[MACE-MPA-0 (machine-learned potential)] In6C3Te2S [No. 8]: Voigt–Reuss–Hill shear modulus = 16.23 GPa, Young's modulus (Voigt–Reuss–Hill average) = 41.86 GPa, highest zone-center phonon frequency of the computed cell = 447.2 1/cm, energy relative to the composition-weighted average of In2CTe and In2CS in their R3m forms = 5.148 meV/atom
[HSE06@PBE] SnSSe [No. 12], atomically thin sheet, number of layers: 3: calculated energy gap = 1.4 eV [measured: SnSSe (alloy, P-3m1): band gap 1.59 eV (nanostructure, diffuse reflectance)]
[PBE] LiMgVO4 [Cmcm], P substituting for O (4-fold site), 1 in 16: total spin magnetic moment of the cell = 1 μB, highest spin magnetic moment among all atomic sites = 0.331 μB
[PBE+D4] Ba4TeSe3 [No. 221]: B_0 = 36 GPa
[MACE-MPA-0 (machine-learned potential)] Si3GeSn2 (11-20) surface [No. 156], hydrogen-terminated film, 6.3 Å thick: surface formation energy with respect to the bulk and H2 molecules = 0.155 J/m^2
[rSCAN] MnP-type platinum monogermanide [No. 62]: density of states within about 0.2 eV of the Fermi energy = 0.245 states/eV per atom
[PBE] Hf4Te3SO20 [No. 6] (remark: doubtful): m_h* (harmonic average over directions) = 1.910 m_e
[PBEsol] ZrAgCu4 [No. 216], neutral Zr-on-Cu antisite defect (Zr(Cu)), 24 atoms per supercell: mean outward displacement of first-shell atoms from the defect site = 0.072 Å, maximum displacement of a host atom from its unrelaxed position = 0.121 Å